First-principles data

FePdAl2(110) surface (P4/mmm), slab thickness = 4.1 Å; PBEsol; average nearest-neighbour interatomic distance: 2.461 Å; slab thickness between the outermost nuclei: 2.490 Å; minimum distance between any two atoms: 2.439 Å
MgSc2Au2(100) surface (P4/mbm), slab thickness = 19.1 Å; optB86b-vdW (remark: doubtful: the cells may differ in a second way, such as a distortion that only some of them made, so their differences needn't come from the stated change); mean density of states in a window of roughly ±0.2 eV centred on E_F: 0.787 states/eV per atom
Ti4Ru5Ga(110) surface (P4/mmm), slab thickness = 6.5 Å; HSE06 (remark: doubtful: it includes the strain energy of another functional's geometry); γ_surf: 2.91 J/m²
Ag3BiSe4 (Pmn21), Cl substituting for Se (site 1 of 3), 1 in 16; PET-OMAD-S (machine-learned potential); energy of substitution: -1.02 eV
Ti5Sb3 (I4/mcm); PBEsol; cell volume per atom: 18.2 Å³ per atom [experiment: Ti5Sb3 (Pnma): volume = 19.00 Å³/atom (diffraction)]
Sr2Ru3O8 (C2/m); HSE03; max. atomic spin moment m_s: 1.388 μ_B
KNa2Au3P2 (R-3m), neutral Na vacancy, 32-atom cell, μ_i = μ_i(pure element); PET-OMat-S+D3(BJ) (machine-learned potential); formation enthalpy: 1.53 eV
Heusler TiCo2Al (Fm-3m), Pt on the Co site, 1 of 16 replaced; r2SCAN (remark: doubtful: the average over energy may be far from the value at the Fermi level itself, and can even change the other way); spin polarization near E_F: 85.45 %
ordered In0.75Al0.25P0.75Sb0.25 (Cm); r2SCAN+rVV10; computed largest gap near E_F: 0.759 eV; computed highest occupied to lowest unoccupied eigenvalue gap: 0.759 eV
LaTaO4 (Cmc21), Rh substituting for Ta, 1 in 4; r2SCAN; net spin magnetisation per cell: 2 μ_B; max. atomic spin moment m_s: 1.060 μ_B
Sc2PtPd (Fm-3m), neutral Pd-on-Sc antisite, 32-atom cell, from the pure elements; r2SCAN+SOC; formation enthalpy: 0.78 eV
In2MnZnF6 (Fm-3m), Al on the Zn site, 1 of 4 replaced; PBEsol+DMFT; max. long-lived d moment (PM state): 4.914 μ_B; largest unscreened (instantaneous) d-shell local moment: 4.923 μ_B
ordered Cd0.5Hg0.5C2N2Se2 (P1), I on the Se site, 1 of 8 replaced; HSE06; computed largest gap near E_F: 1.549 eV; computed highest occupied to lowest unoccupied eigenvalue gap: 0.688 eV; net spin magnetisation per cell: 1 μ_B; max. atomic spin moment m_s: 0.292 μ_B
Zn7S2Te5 (R3m), Se on the S site (site 1 of 2), x_Se = 12.5%; vdW-DF3-opt1; computed largest gap near E_F: 0.240 eV; computed highest occupied to lowest unoccupied eigenvalue gap: 0.240 eV
MoNi2, (001) slab, ~11 Å thick; r2SCAN; mean density of states in a window of roughly ±0.2 eV centred on E_F: 0.980 states/eV per atom
Ta3Te4 (P63/m); HSE06; computed bandgap: 0.00 eV
MgCd5HgTe7 (P1), neutral antisite Hg on the Cd sublattice (site 2 of 5), cell size N_atoms = 28; HSE06; computed largest gap near E_F: 1.315 eV; computed highest occupied to lowest unoccupied eigenvalue gap: 1.315 eV
CaSb3 (C2/m), neutral interstitial Sb, 32-atom cell, Sb-rich growth conditions; PBEsol; formation enthalpy: 1.57 eV
ordered CdSe0.6Te0.4(010) surface (R3m), slab thickness = 8.8 Å; HISS; computed lowest direct bandgap: 2.431 eV [experiment: CdSe0.6Te0.4 (hexagonal, P63mc): band gap = 1.55 eV (film, optical absorption)]
ordered Sn0.5Ge0.5S0.5Se1.5 (P21/m), free-standing 2D crystal, layer number N = 1; LDA; cleavage energy: 0.21 J/m²
MgCdZnSe3(11-20) surface (P3m1), slab thickness = 6.2 Å; HSE06; computed lowest direct bandgap: 2.878 eV
Mn2Ga3 (P4/m), Pb on the Ga site (next to 8 Ga and 4 Mn), 1 of 18 replaced; r2SCAN; mean density of states in a window of roughly ±0.4 eV centred on E_F: 0.483 states/eV per atom; spin polarization near E_F: -16.23 %; net spin magnetisation per cell: 40.11 μ_B; max. atomic spin moment m_s: 3.669 μ_B
WNbS4 (P-6m2); GFN1-xTB (tight binding); mean density of states in a window of roughly ±0.4 eV centred on E_F: 0.500 states/eV per atom
Mg3Sc4Rh (P4/mmm); PBEsol; K_0: 57 GPa